SnCl2 (tin(II) chloride) [#225] by DFT (LDA) → volume per atom 25.4 Å³/atom; vs lab value: SnCl2 (Pnma): volume = 26.49 Å³/atom (diffraction)
benitoite-type BaSi4O9 by GW (G0W0 from PBEsol) → calculated band gap 6.82 eV
MnRuBr6 [#12], -1.6% biaxial strain in the (010) plane by r²SCAN+rVV10 → longest Br–neighbour distance in the first coordination sphere 2.735 Å, lattice strain Δd/d0 of the (010) planes 1.032 %
MnFe3Co3 [#42], +2.4% uniaxial strain along [010] by DFT-HSE06 → calculated band gap 0.00 eV
C7H7IN2Te [P-1], at 2 GPa by PET-OMat-S+D3(BJ) (machine-learned potential) → volume per atom 11.6 Å³/atom
Rb2SrCaAsP [#6], -1.5% uniaxial strain along [100] by DFT-PBEsol → hole conductivity effective mass (directional harmonic mean) 0.915 m₀, energy relative to the unstrained structure 0.669 meV/atom, uniaxial stress (+ tensile, − compressive) -0.389 GPa
SiH3F [P21/c] by rVV10 (remark: doubtful: the differences between the cells may be largely numerical noise or rounding) → calculated band gap 5.80 eV
Ti2N2Se [#194] by DFT-PBEsol → calculated band gap 0.00 eV
MoCoSi [P4/nmm] by DFT-r2SCAN → volume per atom 12.5 Å³/atom
ordered Ta0.5Nb0.5W [#47] by vdW-DF-cx → ΔEf -0.07 eV per atom
ScSbLa2O6 [#146] by DFT-r2SCAN → ΔEf -3.13 eV per atom
AlN (aluminum nitride) [#216], +4.5% shear strain between [110] and [001] by PET-MAD-S 1.6 (machine-learned potential) → energy relative to the unstrained structure 12.87 meV/atom, shear stress 8.720 GPa
Ti2Rh [#139], +1.5% uniaxial strain along [001] by SevenNet-l3i5 (machine-learned potential) → energy relative to the unstrained structure 0.691 meV/atom, uniaxial stress (+ tensile, − compressive) 0.950 GPa
SeO3 [Cmcm], at 2 GPa by r²SCAN+D3(BJ) → electron effective mass m* 0.58 m₀
Sc5Sb4S [#139] by PET-OMat-S (machine-learned potential) → stiffness matrix element C44 23.35 GPa, polycrystalline Poisson's ratio ν (Hill average) 0.276, vL (polycrystal) 4.720 km s⁻¹, vt (polycrystal) 2.625 km s⁻¹, θD from elastic constants 301.3 K
ordered RhAl1.5In1.5 [#26], at 2 GPa by DFT-r2SCAN → a-axis lattice constant 7.926 Å, lattice parameter b 5.161 Å, length of lattice vector c 7.034 Å, mass per unit volume 7.285 g/cm^3, avg. NN distance rNN 2.586 Å, shortest bond length from In to its first coordination sphere 2.695 Å
Y2W [#139] by DFT-PBEsol → electronic density of states near the Fermi level (within about 0.2 eV) 1.429 states/eV per atom, Fermi velocity averaged over the Fermi surface 3.440 10⁵ m/s
In6BAsP2Sb4 [Cm] by DFT-PBEsol → ΔEf 0.05 eV per atom
TiW2Mn [#129], +2.4% biaxial strain in the (001) plane by DFT-r2SCAN → a-axis lattice constant 4.449 Å, length of lattice vector c 6.067 Å, mass per unit volume 13.01 g/cm^3, avg. NN distance rNN 2.665 Å, shortest bond length from W to its first coordination sphere 2.675 Å, longest W–neighbour distance in the first coordination sphere 3.168 Å
AsO2 (arsenic dioxide) [#15] by GW (G0W0 from r²SCAN) → calculated band gap 3.88 eV
Ba4AsTe2Br [#139] by PBEsol0 → calculated band gap 2.03 eV
InGaAl5Sb7 [#160] by r²SCAN+SOC → hole conductivity effective mass (directional harmonic mean) 0.173 m₀
Ta5C3P2 [#166], -3% uniaxial strain along [0001] by PET-OMat-S (machine-learned potential) → energy relative to the unstrained structure 9.136 meV/atom, uniaxial stress (+ tensile, − compressive) -7.952 GPa
V6Ru7 [#166] by DFT-PBEsol → volume per atom 13.1 Å³/atom
Ni (nickel), +1.5% uniaxial strain along [111] by BLYP → magnetic moment 0.59 μ_B/atom; vs lab value: unstrained Ni (Fm-3m): saturation moment per atom = 0.6 μB (bulk value)
MoPt2Co [#63] by PBEsol+DMFT → maximum long-time d-shell magnetic moment in the paramagnetic phase 0.544 Bohr magnetons, largest instantaneous d-shell magnetic moment 1.792 Bohr magnetons, ratio of the quasiparticle effective mass to the band mass 1.477
Sc2Ni9Ga [#123], -1.2% biaxial strain in the (001) plane by DFT-PBEsol → electronic density of states near the Fermi level (within about 0.4 eV) 0.975 states/eV per atom, near-EF spin polarization -19.57 %, maximum atom-resolved spin moment 0.284 Bohr magnetons, energy relative to the unstrained structure 2.308 meV/atom, direction-averaged in-plane stress σip (positive for tension) -2.520 GPa
Co3Ni7 [#38], +2% uniaxial strain along [100] by DFT-r2SCAN → magnetic moment 1.05 μ_B/atom
Pb5CdSeTe5 [P3m1] by LAK → hole conductivity effective mass (directional harmonic mean) 0.216 m₀
C6H4F8N2O6 [#2], +0.8% biaxial strain in the (100) plane by AK13 → calculated direct band gap 4.664 eV
Cu2MnSiSSe3 [#8] by PBEsol+U+SOC → maximum atom-resolved spin moment 4.537 Bohr magnetons, max. abs. orbital moment on a single atom 0.002 Bohr magnetons
FeSbO4 (iron(III) antimonate) [#109], no spin by DFT-r2SCAN → volume per atom 10.3 Å³/atom